Within DFT (PBEsol), AlInSc2Se6 (space group R3, No. 146) is found to have a ΔHf of -1.12 eV per atom. Within PBE+D3(BJ), ReSSe (space group P-6m2, No. 187) is found to have a ΔHf of -0.26 eV per atom. Hg2Mg2SeTe3 (space group Pm, No. 6) was studied in DFT-LDA, where its ΔHf equals -0.49 eV per atom. O9TeW2 (space group Cmmm, No. 65) was studied in DFT (PBEsol), where its ΔHf equals -1.76 eV per atom. FeMn2Pd9 (space group P4/mmm, No. 123) was studied in r2SCAN+rVV10 (remark: doubtful: it includes the strain energy of another functional's geometry), where its ΔHf equals -0.30 eV per atom. Br2CdO2Zr (space group P4mm, No. 99) was studied in PBE+D3(BJ), where its ΔHf equals -1.96 eV per atom. VMnB2 (space group Amm2) was studied in PET-OMat-S (machine-learned potential), where its ΔHf equals -0.65 eV per atom. HfNbS8Zr2 (space group Pmm2, No. 25) was studied in AM05 (remark: doubtful: it includes the strain energy of another functional's geometry), where its ΔHf equals -1.10 eV per atom. Within DFT (PBEsol), NbP (space group Fm-3m, No. 225) is found to have a ΔHf of -0.69 eV per atom. Br4Cs6O (space group R-3c, No. 167) was studied in revTPSS (remark: doubtful: it includes the strain energy of another functional's geometry), where its ΔHf equals -1.69 eV per atom. Ge3Si (space group P3m1, No. 156) was studied in DFT (PBEsol), where its ΔHf equals 0.03 eV per atom. GeHfSi3Ti3 (space group Pm, No. 6) was studied in PET-OMat-S (machine-learned potential), where its ΔHf equals -0.72 eV per atom. Cu2InO4Sc (space group P-3m1, No. 164) was studied in WC, where its ΔHf equals -1.85 eV per atom. Co6PtNi (space group P-6m2) was studied in PET-OMat-S (machine-learned potential), where its ΔHf equals -0.04 eV per atom. Within rSCAN, Janus SSeSn (space group P3m1, No. 156) (remark: doubtful: it includes the strain energy of another functional's geometry) is found to have a ΔHf of -0.44 eV per atom. Within BLYP, HfO4Ti (space group P-4m2, No. 115) is found to have a ΔHf of -3.36 eV per atom. In the lab, HfO4Ti (orthorhombic alpha-PbO2 type, disordered, Pbcn) shows a formation enthalpy of -2034 kJ/mol (powder, 298 K, oxide-melt solution calorimetry with tabulated oxide enthalpies). Within PBE+U, Na8O6V (space group P1, No. 1) is found to have a ΔHf of -1.80 eV per atom. Nb6InSn (space group Pm-3) was studied in DFT (PBE), where its ΔHf equals -0.07 eV per atom. Within PET-OMat-S (machine-learned potential), Mo2SSe3 (space group P3m1, No. 156) (remark: doubtful: it includes the strain energy of another functional's geometry) is found to have a ΔHf of -0.70 eV per atom. KLaO6Ti2 (space group Amm2, No. 38) was studied in DFT (PBE), where its ΔHf equals -3.03 eV per atom. Within DFT (PBEsol), Ba3O12PbSn4 (space group Pmm2, No. 25) is found to have a ΔHf of -2.10 eV per atom. La2MnO6Ru (space group Fm-3m, No. 225) was studied in r2SCAN meta-GGA (remark: doubtful: it includes the strain energy of another functional's geometry), where its ΔHf equals -2.61 eV per atom. Within AM05, Bi4PO4I (space group C2/m) (remark: doubtful: it includes the strain energy of another functional's geometry) is found to have a ΔHf of -0.82 eV per atom. Within DFT (PBE), Se2Te2Zr5 (space group C2/m, No. 12) is found to have a ΔHf of -1.02 eV per atom.